rVV10 gives Ga2Sb2Se3Te3 [#10] a V/N of 28.6 Å^3/atom.
r2SCAN meta-GGA gives Ti2Ir3CuSi4 [P-4m2] a V/N of 14.7 Å^3/atom.
PET-OMat-S (machine-learned potential) predicts that Nb2WCo4Ag [#47] (+1.5% uniaxial strain along [100]) has a V/N of 13.9 Å^3/atom.
PET-MAD-S 1.6 (machine-learned potential) predicts that wurtzite-stannite Cu2CdGeS4 (+0.5% biaxial strain in the (010) plane) has a V/N of 19.9 Å^3/atom. Experiment gives unstrained Cu2CdGeS4 (Pmn21) a volume of 19.85 Å³/atom (diffraction).
WC gives ilmenite-type MgSnO3 [#148] a V/N of 11.6 Å^3/atom.
DFT (PBEsol) predicts that Rb2K2AuBr2Cl [#10] (+2.4% biaxial strain in the (001) plane) has a V/N of 37.2 Å^3/atom.
r2SCAN meta-GGA predicts that Pd2S3 [#148] has a V/N of 18.5 Å^3/atom.
DFT (PBEsol) gives AgGaTe2 [#115] a V/N of 29.8 Å^3/atom. In experiments on AgGaTe2 (I-42d), the volume is 29.51 Å³/atom (diffraction).
DFT (PBEsol) gives PdGe2 [#12] a V/N of 17.2 Å^3/atom.
PET-MAD-S 1.6 (machine-learned potential) predicts that B13C2 [R-3m] has a V/N of 7.4 Å^3/atom.
r2SCAN+D3(BJ) predicts that 1T-NbS2 [#164] (+1.2% uniaxial strain along [1-100]) has a V/N of 19.3 Å^3/atom.
r2SCAN+D3(BJ) predicts that C10H12N2O8S2 [#2] (at 2 GPa) has a V/N of 9.2 Å^3/atom. Experimentally, C10H12N2O8S2 (P-1) at ambient pressure has a volume of 10.53 Å³/atom (diffraction).
AM05 predicts that Sn7Si [#8] has a V/N of 33.1 Å^3/atom.
HSE06 hybrid DFT gives Ga5NPAs3 [#1] (P1 order with 45% unlike pairs) a V/N of 19.6 Å^3/atom.
r2SCAN meta-GGA gives ZnGaNO [#29] (+3% uniaxial strain along [100]) a V/N of 11.8 Å^3/atom.
rVV10 gives C18H14O2S2 [#2] (at 4 GPa) a V/N of 8.7 Å^3/atom. When C18H14O2S2 (P-1) at ambient pressure is measured, the volume is 10.94 Å³/atom (293 K, diffraction).
r2SCAN meta-GGA predicts that V2Cr2C3 [#12] (+1% biaxial strain in the (001) plane) has a V/N of 9.9 Å^3/atom.
r2SCAN meta-GGA gives Y6As5S [C2/m] a V/N of 24.1 Å^3/atom.
HSE06 hybrid DFT predicts that Sc4RuNi2Zn [#166] has a V/N of 16.6 Å^3/atom.
r2SCAN meta-GGA predicts that Ti6NiS2 [P-62m] has a V/N of 14.5 Å^3/atom.
DFT (PBEsol) gives WGaCl6 [#216] a V/N of 26.6 Å^3/atom.
MACE-MPA-0 (machine-learned potential) predicts that W2Co3Ni3 [#155] has a V/N of 12.1 Å^3/atom.
TM predicts that Sr2BaPBi [#123] has a V/N of 39.8 Å^3/atom.
PET-OMat-S (machine-learned potential) gives TaNbW6 [#65] a V/N of 16.6 Å^3/atom.
rev-vdW-DF2 predicts that Ge3Bi2Se6 [#160] has a V/N of 25.8 Å^3/atom.
r2SCAN+D3(BJ) predicts that ZnGa2SiO6 [P-6m2] (at 2 GPa) has a V/N of 10.2 Å^3/atom.
rigid-ion Morse (force field) gives GeSi2O6 [#21] (-0.8% biaxial strain in the (001) plane) a V/N of 14.8 Å^3/atom.
r2SCAN meta-GGA predicts that CoPd4Ni2Cu [#99] (+2% biaxial strain in the (001) plane) has a V/N of 13.2 Å^3/atom.
DFT (PBEsol) predicts that rock-salt KBr has a V/N of 35.2 Å^3/atom. In experiments on it, the volume is 35.69 Å³/atom (diffraction).
MACE-MPA-0 (machine-learned potential) gives AgCu3Ga3 [I4mm] a V/N of 14.8 Å^3/atom.
r2SCAN meta-GGA predicts that TiW4 [I4/m] has a V/N of 15.8 Å^3/atom.
SevenNet-0 (machine-learned potential) gives Sr2FeNbO6 [#12] (remark: not the ground state) a V/N of 13.0 Å^3/atom.